Computed values

Crystal  Symmetry  Case  experimental value  Functional  Average volume per atom [A^3/atom]
BaMnCuAsTe  P4/nmm  -  -  r²SCAN+rVV10  24.2
Nb2ReCoB3  Cmcm  -  -  r2SCAN  10.6
Au2Sc2SnS4  Pm  -  -  r²SCAN+rVV10  21.7
ScGaO3  P6_3/mmc  ISPIN = 1  -  r2SCAN  11.0
VO2  Pca2_1  -  VO2 (P21/c): volume = 9.79 Å³/atom (diffraction)  r²SCAN+U  9.8
CoGaGeO5  Pnnm  -  -  r²SCAN+U  11.7
GaNbWS5  P3  -  -  r²SCAN+rVV10  19.6
Mo5N4  Pmmn  -  -  r2SCAN  10.7
orthorhombic perovskite SrPbO3  -  -  volume = 14.54 Å³/atom (diffraction)  r2SCAN  14.8
Sn3VO5  Pmmn  -  -  r²SCAN+U+rVV10  14.7
Co3Ni4Ge  R-3m  -  -  r2SCAN  10.9
AlVO3  R-3  -  -  r2SCAN  9.3
MnFe3C  Pm-3m  -  -  r2SCAN  11.4
Ca2Pd2O5  Pmc2_1  ISPIN = 1  -  r2SCAN  12.5
Ga2Ge7  P-3m1  -  -  r2SCAN  22.1
Ga2IrO5  C2/c  -  -  r2SCAN  10.0
HfO2  Pbcn  -  HfO2 (P21/c): volume = 11.53 Å³/atom (diffraction)  r2SCAN  12.2
La2FeS4  I-4m2  -  -  r²SCAN+rVV10  23.7
corundum-type In2O3  R-3c  -  volume = 12.61 Å³/atom (diffraction)  r2SCAN  12.8
Ti2MoFe6  P6_3/mmc  -  -  r2SCAN  13.1
Y2CoTi2N5  P-1  -  -  r2SCAN  11.3
MgAg4Bi2  P3  -  -  r²SCAN+rVV10  24.7
YPtAl  P-6m2  -  -  r2SCAN  20.6
InRhTiO5  P21/c  -  -  r2SCAN  11.3
Cu3MgGe2O8  P4_32_12  -  -  r²SCAN+U  10.3
wurtzite BeSe  -  -  -  r²SCAN+rVV10  17.1
ScNiAg3Bi3  Amm2  -  -  r²SCAN+rVV10  22.5
Ba5CAs2  P21  -  -  r2SCAN  39.0
NiB8  C2/m  -  -  r2SCAN  7.4
Nb12Mn3Sn  Fm-3  -  -  r2SCAN  17.6
Fe2TiO5  C2/m  -  Fe2TiO5 (C2/c): volume = 10.43 Å³/atom (diffraction)  r²SCAN+U  12.8
MgWMo2Se6  P-1  ISPIN = 1  -  r²SCAN+rVV10  20.3